DFT results

Task: estimate the r²SCAN result for Hf₄C [Pm3̄m] (remark: doubtful).
Answer: volume 18.8 A^3/atom

Task: estimate the HSE result for LaCd₃ [Fm3̄m].
Answer: calculated bandgap energy 0.00 eV

Q: What does rev-vdW-DF2 give for a sheet of Sb2SSe2 (two layers, turned 180°, Se over Se)?
A: The calculated Eg^dir is 0.554 eV.

Q: What does HSE give for K4ZnCdPbSn [Cm]?
A: The calculated bandgap energy is 0.44 eV.

Task: estimate the SevenNet-l3i5 (machine-learned potential) result for AgAu [Pmma] (1 + 1 superlattice).
Answer: volume 18.1 A^3/atom

Q: What does EV93 give for MnCu₄ZnInGa [P4/mmm] (SL with (m, n) = (1, 1))?
A: The calculated bandgap energy is 0.00 eV.

Task: estimate the HLE16 result for Mg3Cd3Se2Te4 [Cm].
Answer: harmonic mean of the directional hole effective masses 0.545 m_e

Task: estimate the MACE-MPA-0 (machine-learned potential) result for B19 TiAu [Pmma].
Answer: volume 17.0 A^3/atom
In the lab, TiAu (Pm-3m) shows a volume of 17.23 Å³/atom (diffraction).

Q: What does r²SCAN give for SnO₂ (tin(IV) oxide) [P4₂/nmc]?
A: The volume is 11.4 A^3/atom.
In the lab, SnO2 (P42/mnm) shows a volume of 11.97 Å³/atom (diffraction).

Task: estimate the GGA-PBEsol result for Mo₃MnSn₂C₂ [P3m1].
Answer: E_form -0.06 eV/atom

Task: estimate the r2SCAN+D4 result for Mg₃ZnSeSTe₂ [Pmm2] (SL with (m, n) = (1, 1)).
Answer: volume 27.4 A^3/atom

Task: estimate the rVV10 result for CdI2-type hafnium(IV) sulfide.
Answer: calculated bandgap energy 0.98 eV
In experiments on it, the band gap is 2.02 eV (300 K, transmittance and thermoreflectance).